{"compound": "BaSrSb", "space_group": "I4/mmm, #139", "method": "r2SCAN", "mass density [g/cm³]": 4.826, "average nearest-neighbor distance [angstrom]": 3.417, "lattice parameter a [angstrom]": 5.079, "c [angstrom]": 18.50, "⟨d⟩ from the Ba site to its 12 NNs [angstrom]": 3.802}
{"compound": "KAgCdS2", "space_group": "P2/c", "method": "OFR2", "calculated electronic band gap [eV]": 2.05, "measured": "KAgCdS2 (alloy, P-3m1): band gap 1.92 eV (diffuse reflectance)"}
{"compound": "W3MoS8", "space_group": "Imm2", "method": "GFN1-xTB (tight binding)", "remark": "doubtful: it relaxed to a cell whose proportions differ from the given one's by over 8%", "V/N [Å³ per atom]": 17.2}
{"compound": "Ga3Ru2Ti3", "space_group": "P-62m, #189", "method": "optPBE-vdW", "N(E) within ~0.2 eV of EF [states/eV per atom]": 0.731}
{"compound": "S", "space_group": "C2/c, #15", "system": "under an applied pressure of 3 GPa", "method": "rev-vdW-DF2", "V/N [Å³ per atom]": 20.9, "measured": "S (C2/c) at ambient pressure: volume 24.55 Å³/atom (163 K, diffraction)"}
{"compound": "tetragonal CsO2", "space_group": "I4/mmm, #139", "method": "r2SCAN", "lattice parameter a [angstrom]": 4.371, "c [angstrom]": 7.251, "mass density [g/cm³]": 3.954, "average nearest-neighbor distance [angstrom]": 1.879, "minimum first-shell coordination distance d_min of O [angstrom]": 1.342, "largest O–ligand distance in the first coordination shell [angstrom]": 1.342, "measured": "a = 6.28 Å (tetragonal, powder X-ray diffraction), density 3.77 g/cm³ (C11a)"}
{"compound": "ordered MgSn0.5Si0.5As2", "space_group": "I-4, #82", "system": "biaxially strained by -2% in the (100) plane", "method": "HSE06", "calculated min. direct gap [eV]": 1.979, "median energy of optical excitations [eV]": 4.840, "strain energy per atom [meV atom⁻¹]": 5.524, "⟨σ∥⟩ (tension positive) [GPa]": -1.768}
{"compound": "NiPtFeMn", "space_group": "P4mm, #99", "method": "WC", "remark": "not the ground state", "N(E) within ~0.2 eV of EF [states/eV per atom]": 1.256, "mean magnitude of the group velocity on the Fermi surface [10⁵ m/s]": 2.230, "spin polarization around the Fermi energy [%]": -67.88, "maximum local spin moment [μB]": 3.315}
{"compound": "Hf2LaKO6", "space_group": "Amm2, #38", "method": "r2SCAN", "directionally averaged hole effective mass (harmonic mean) [m0]": 1.369}
{"compound": "CuPdTi2Hf2", "space_group": "Cmmm, #65", "method": "r2SCAN", "V/N [Å³ per atom]": 17.4}
{"compound": "SnAl4Sb2Se", "space_group": "I-42m, #121", "method": "HSE06", "calculated electronic band gap [eV]": 1.50}
{"compound": "C20H14N4", "space_group": "P-1, #2", "system": "under an applied pressure of 3 GPa", "method": "r²SCAN+D3(BJ)", "V/N [Å³ per atom]": 8.3}
{"compound": "Cu3Co", "space_group": "I4/mmm, #139", "method": "LDA", "N(E) within ~0.2 eV of EF [states/eV per atom]": 1.171, "mean magnitude of the group velocity on the Fermi surface [10⁵ m/s]": 1.899, "spin polarization around the Fermi energy [%]": -71.97, "shear modulus (VRH average) [GPa]": 75.04, "aggregate Young's modulus Y (VRH) [GPa]": 200.4, "c11 [GPa]": 259.3}
{"compound": "UCoAl", "space_group": "P-62m", "system": "+2.25% biaxial strain in the (0001) plane", "method": "PBEsol+SOC", "N(E) within ~0.2 eV of EF [states/eV per atom]": 1.531, "maximum local spin moment [μB]": 1.033, "maximum magnitude of the site-projected orbital moment [μB]": 1.112}
{"compound": "PbSrGe2O6", "space_group": "Fm-3m, #225", "system": "under uniaxial strain of -1.5% in the [111] direction", "method": "SevenNet-0 (machine-learned potential)", "V/N [Å³ per atom]": 11.6}
{"compound": "HfTeSe4", "space_group": "C2/m, #12", "method": "evGW0@r²SCAN", "calculated electronic band gap [eV]": 1.08}
{"compound": "CuNi3", "space_group": "I4/mmm, #139", "method": "MACE-MPA-0 (machine-learned potential)", "E_form [eV per atom]": 0.04}
{"compound": "Sc2CI2", "space_group": "P-3m1, #164", "system": "biaxially strained by -1% in the (0001) plane", "method": "rev-vdW-DF2", "V/N [Å³ per atom]": 22.6}
{"compound": "Sn2InAg4Sb", "space_group": "I4/mmm, #139", "method": "PBEsol", "N(E) within ~0.2 eV of EF [states/eV per atom]": 0.460}
{"compound": "LuMn2Sn2", "space_group": "I4/mmm", "system": "-3% biaxial strain in the (100) plane", "method": "HISS", "remark": "not the ground state", "magnetization M [Bohr magnetons per atom]": 0.00}
{"compound": "In4SnTe7", "space_group": "P-3m1, #164", "method": "v2-sregTM", "calculated electronic band gap [eV]": 0.00}
{"compound": "BaMn4O7", "space_group": "P63/m", "method": "r2SCAN", "remark": "not the ground state", "V/N [Å³ per atom]": 13.2}
{"compound": "Hg5MgTe6", "space_group": "P3m1, #156", "method": "SevenNet-0 (machine-learned potential)", "V/N [Å³ per atom]": 36.6}
{"compound": "Na2HgSnS2Te2", "space_group": "Fmm2", "system": "+0.5% uniaxial strain along [001]", "method": "PET-MAD-S 1.6 (machine-learned potential)", "V/N [Å³ per atom]": 32.5}
{"compound": "Pb4CdSe5", "space_group": "I4/mmm", "method": "MACE-MPA-0 (machine-learned potential)", "shear modulus (VRH average) [GPa]": 20.71, "aggregate Young's modulus Y (VRH) [GPa]": 52.99, "c11 [GPa]": 65.22, "c12 [GPa]": 35.35, "c13 [GPa]": 16.78, "c33 [GPa]": 91.85}
{"compound": "CoAuMnGe", "space_group": "F-43m, #216", "system": "at the lattice parameters of MnRhCoGe", "method": "r²SCAN-L", "magnetization M [Bohr magnetons per atom]": 1.19}
{"compound": "RuNi3Pt2", "space_group": "P3m1", "system": "on the lattice of RuNi3Cu2", "method": "GAM", "N(E) within ~0.2 eV of EF [states/eV per atom]": 1.397, "spin polarization around the Fermi energy [%]": -48.27, "maximum local spin moment [μB]": 0.706}
{"compound": "W3Zr", "space_group": "Immm, #71", "method": "LDA", "N(E) within ~0.2 eV of EF [states/eV per atom]": 0.657, "mean magnitude of the group velocity on the Fermi surface [10⁵ m/s]": 5.307}
{"compound": "TcCsF6", "space_group": "R-3m, #166", "method": "MACE-MPA-0 (machine-learned potential)", "V/N [Å³ per atom]": 20.4}
{"compound": "AuMnO2", "space_group": "R-3m", "method": "mBEEF", "magnetization M [Bohr magnetons per atom]": 1.00}
{"compound": "Ba2CuGe2O7", "space_group": "P-421m", "method": "r2SCAN", "E_form [eV per atom]": -2.22}
{"compound": "PbGeSeO6", "space_group": "P312, #149", "system": "+1.5% uniaxial deformation along [0001], cell otherwise fixed", "method": "LDA", "strain energy per atom [meV atom⁻¹]": 1.039, "uniaxial stress (tension positive) [GPa]": 2.235}